DFT results

Q: What does GGA-PBE give for delta-niobium nitride?
A: The formation energy is -1.0 eV/atom.
As measured, NbN (phase not stated) has a formation enthalpy of -237.7 kJ/mol (298 K).

Task: estimate the revPBE result for potassium metavanadate (space group Pbcm).
Answer: formation energy -2.3 eV/atom
As measured, it has a formation enthalpy of -1170 kJ/mol, or -2.425 eV/atom (orthorhombic).

Q: What does HSE give for rock-salt samarium monotelluride (4f electrons in the valence)?
A: The formation energy is -2.0 eV/atom.

Task: estimate the r²SCAN result for cubic zirconia.
Answer: formation energy -3.7 eV/atom
As measured, ZrO2 (baddeleyite, P21/c) has a formation enthalpy of -3.732 eV/atom.

Q: What does PBE0 give for cesium bismuth telluride (space group C2/m)?
A: The formation energy is -0.4 eV/atom.

Task: estimate the GGA-PBE result for TiBe12 (space group I4/mmm).
Answer: formation energy -0.1 eV/atom

Task: estimate the r²SCAN result for wurtzite zinc sulfide.
Answer: formation energy -1.0 eV/atom
Experimentally, ZnS (F-43m) has a formation enthalpy of -206 kJ/mol, or -1.07 eV/atom (298 K, thermochemical tables).

Q: What does LDA give for ReSi (space group P213)?
A: The formation energy is -0.4 eV/atom.
In experiments on it, the formation enthalpy is -42.6 kJ/mol, or -0.221 eV/atom (298 K).

Task: estimate the HSE result for Hf2Au (space group I4/mmm).
Answer: formation energy -0.5 eV/atom

Task: estimate the r2SCAN0 result for lead sesquioxide (space group P2_1/c).
Answer: formation energy -1.0 eV/atom
As measured, it has a formation enthalpy of -491.7 kJ/mol, or -1.019 eV/atom (298 K).

Task: estimate the RPBE result for Zr5Sn3 (space group P63/mcm).
Answer: formation energy -0.5 eV/atom
When it is measured, the formation enthalpy is -569.6 kJ/mol (direct synthesis calorimetry).

Task: estimate the HSE06+D3 result for half-Heusler ZrCoSb.
Answer: formation energy -0.8 eV/atom

Task: estimate the r2SCAN+rVV10 result for La10OSe14 (space group I41/acd).
Answer: formation energy -2.5 eV/atom

Q: What does PBE0 give for vacancy-ordered double perovskite cesium tellurium bromide?
A: The formation energy is -1.2 eV/atom.

Q: What does PBE0 give for K2Si2O5 (space group Cc)?
A: The formation energy is -2.6 eV/atom.
As measured, K2Si2O5 (Cc) has a formation enthalpy of -2508.7 kJ/mol (monoclinic, 298 K).

Task: estimate the MS2 result for 1T-titanium diselenide.
Answer: formation energy -1.2 eV/atom

Q: What does MS2 give for C15 SmRh2?
A: The formation energy is -0.7 eV/atom.
In the lab, SmRh2 (Fd-3m) shows a formation enthalpy of -196.5 kJ/mol (direct synthesis calorimetry at 1273 K).

Task: estimate the B3LYP result for RhGa3 (space group P4_2/mnm).
Answer: formation energy -0.5 eV/atom
When it is measured, the formation enthalpy is -179 kJ/mol (by direct synthesis calorimetry).

Q: What does r2SCAN0 give for TmIn3 (space group Pm-3m)?
A: The formation energy is -0.5 eV/atom.

Task: estimate the optB86b-vdW result for In(OH)3 (space group R-3).
Answer: formation energy -1.3 eV/atom
Experimentally, In(OH)3 (Im-3) has a formation enthalpy of -895 kJ/mol (298 K).

Q: What does r2SCAN+D4 give for β-manganese sulfide (space group F-43m)?
A: The formation energy is -1.1 eV/atom.
As measured, it has a formation enthalpy of -47.6 kcal/mol, or -1.03 eV/atom (β, sphalerite, 298 K).

Task: estimate the vdW-DF2 result for cesium arsenide (space group P6_3cm).
Answer: formation energy -0.4 eV/atom

Task: estimate the revTPSS result for zirconium trichloride (space group P6_3/mcm) (remark: it relaxed far from the starting structure).
Answer: formation energy -1.8 eV/atom
Experiment gives ZrCl3 (phase not stated) a formation enthalpy of -179 kcal/mol (single crystal, 298.15 K).

Q: What does r²SCAN give for platinum diarsenide (space group Pa-3)?
A: The formation energy is -0.6 eV/atom.
When it is measured, the formation enthalpy is -176 kJ/mol (give or take 0.051, at 298 K, from decomposition pressures by torsion effusion).